Computed values

* HgZnSeTe in Pmm2: PBE unit-cell parameter a 4.347 Å, b 4.400 Å, c-axis length 6.242 Å, theoretical density 6.573 g/cm^3, nearest-neighbor distance averaged over all atoms 2.617 Å
* cubic NaBi2 in Fd-3m, No. 227: PBEsol+D3(BJ) cell volume per atom 31.7 Å^3/atom
* hexagonal close-packed lithium metal, ε_[11-20] = +1%, uniaxial: optB88-vdW calculated energy band gap 0.00 eV; vs expt.: unstrained Li (phase not stated): band gap = 0 eV (a metal, no gap)
* B2 nickel monoaluminide in Pm-3m, No. 221: revTPSS K0 175 GPa; vs expt.: bulk modulus = 158 GPa